Calculated properties

NbPt2 (Immm) by HSE -> density of states within about 0.4 eV of the Fermi level 0.436 states/eV per atom
SrIr<sub>2</sub>In<sub>2</sub> (I4/mmm) by r2SCAN+SOC -> density of states within about 0.2 eV of the Fermi level 0.444 states/eV per atom
Ga<sub>7</sub>P<sub>3</sub>AsSb<sub>3</sub> (Cm), neutral O<sub>i</sub>, simulation box of 42 atoms by r²SCAN -> largest shift of a host atom 0.466 Å
Y<sub>5</sub>Ag<sub>2</sub>In (I4/mcm), Mg<sub>In</sub>, site fraction 1/4 by r²SCAN -> substitution energy 1.50 eV
Ba4SSe3 (R-3m) by HISS -> electron effective mass 0.41 m_e
Zr<sub>3</sub>Pd<sub>5</sub> (P4/mmm) by r2SCAN-L -> density of states within about 0.2 eV of the Fermi level 0.556 states/eV per atom
(101) Rh<sub>5</sub>Al surface (P4/mmm), film thickness 10.6 Å by r²SCAN -> surface energy 2.34 J/m2
Ti<sub>3</sub>Pt<sub>2</sub>NiGe<sub>3</sub> (Imm2) by HSE -> lattice constant a 4.114 Å, lattice constant b 12.34 Å, lattice constant c 5.854 Å, density 9.056 g/cm³, mean distance to the nearest neighbour 2.479 Å, mean distance from Ti to its 10 nearest neighbours 2.759 Å
(001) TiTaSn surface (I4/mmm), film thickness 14.6 Å by PET-OMAD-S (machine-learned potential) -> surface energy 0.85 J/m2
(11-20) KNaGe<sub>2</sub>As<sub>2</sub> surface (P3m1), film thickness 5.7 Å by HSE -> surface energy 0.35 J/m2
Ti<sub>5</sub>Pt<sub>3</sub> (Cmmm), neutral v<sub>Ti</sub> (site 1 of 3), supercell of 32 atoms, under platinum-rich conditions by PET-OMat-S (machine-learned potential) -> formation energy 0.88 eV
Ga<sub>4</sub>N<sub>3</sub>P, (11-20)-oriented film, about 8 Å thick, orientation given in the ordered crystal's axes, with antimony in place of the outermost phosphorus by HSE -> computed band gap 1.23 eV
wolframite-type nickel(II) molybdate, Cu<sub>Mo</sub>, site fraction 1/4 by HSE (remark: not the ground state) -> computed widest gap near the Fermi level 0.656 eV, computed gap between filled and empty levels 0.656 eV, net spin moment of the cell 5 μB, largest spin moment on one atom 1.212 μB [experimental value: undoped NiMoO4 (P2/c): band gap = 1.7 eV (polycrystal, 295 K, optical reflectance edge)]
Sr<sub>3</sub>Ni<sub>3</sub>Ga<sub>4</sub> (R3m), neutral O<sub>i</sub>, pure-element reservoirs, 30-atom supercell by optB88-vdW (remark: doubtful: it includes the strain energy of another functional's geometry) -> formation energy -3.86 eV
ZrMo4 (I4/m), (100) surface, 14.3 Å film by HSEsol -> computed band gap 0.00 eV
AgInTe2 (I-42d) by HSE12s -> computed widest gap near the Fermi level 1.035 eV, computed gap between filled and empty levels 1.035 eV [experimental value: band gap = 0.96 eV (chalcopyrite)]
ZrNbMo (Imma), W<sub>Mo</sub>, doped with 8.33% tungsten by HSE -> density of states within about 0.4 eV of the Fermi level 0.908 states/eV per atom
AuBe5-type HfNi<sub>5</sub> by LDA -> density of states within about 0.4 eV of the Fermi level 1.353 states/eV per atom, largest spin moment on one atom 0.000 μB
Sb<sub>2</sub>STe<sub>2</sub> (P2/m) by PET-OMAD-S+D3(BJ) (machine-learned potential) -> formation energy -0.17 eV/atom
CrAl3 (P63/mmc), (0001) surface, 6.8 Å film by GGA-PBEsol -> surface energy 1.20 J/m2
Cu<sub>8</sub>Al (I4/mmm) by r2SCAN+D3(BJ)-ATM -> formation energy -0.08 eV/atom
(10-10) TaWCo<sub>4</sub> surface (P-3m1), film thickness 12.1 Å by AM05 -> density of states within about 0.2 eV of the Fermi level 1.407 states/eV per atom
CuIn<sub>6</sub>Bi (P4/mmm) by r²SCAN -> density of states within about 0.4 eV of the Fermi level 0.406 states/eV per atom
ZrRhNiIn (F-43m), Cd<sub>In</sub>, site fraction 1/8 by GGA-PBEsol -> density of states within about 0.4 eV of the Fermi level 0.775 states/eV per atom
TiCo<sub>8</sub> (C2/m) by r²SCAN (remark: doubtful) -> density of states within about 0.4 eV of the Fermi level 0.784 states/eV per atom, spin polarisation near the Fermi level -66.00 %, largest spin moment on one atom 1.740 μB
Sr<sub>2</sub>Pd<sub>4</sub>ZnSi<sub>3</sub> (P-4m2) by TM (remark: doubtful: it includes the strain energy of another functional's geometry) -> formation energy -0.67 eV/atom
(11-20) GaAl<sub>2</sub>B<sub>2</sub>As<sub>5</sub> surface (R3m), film thickness 5.6 Å by rMS-RPBEl (remark: doubtful: it includes the strain energy of another functional's geometry) -> surface energy 0.54 J/m2
CoNi13Ge2 (P-6m2) by LDA -> density of states within about 0.4 eV of the Fermi level 1.377 states/eV per atom, spin polarisation near the Fermi level -35.04 %, largest spin moment on one atom 1.690 μB
Ru<sub>4</sub>Pt<sub>3</sub> (I4/mmm), neutral Pt<sub>Ru</sub> (site 2 of 2), supercell of 35 atoms, under ruthenium-rich conditions by GGA-PBEsol -> formation energy 0.03 eV
(110) HfCu<sub>4</sub>Zn<sub>4</sub> surface (I4/mmm), film thickness 11.9 Å by r²SCAN -> mean distance to the nearest neighbour 2.584 Å, distance between the film's outermost nuclei 9.960 Å, shortest distance between two atoms 2.506 Å
L10 VIr (P4/mmm), Al<sub>V</sub>, site fraction 1/16 by r2SCAN+SOC -> density of states within about 0.4 eV of the Fermi level 0.993 states/eV per atom
Li<sub>2</sub>BaAs<sub>2</sub> (I4/mmm) by PET-OMAD-S (machine-learned potential) -> bulk modulus 38 GPa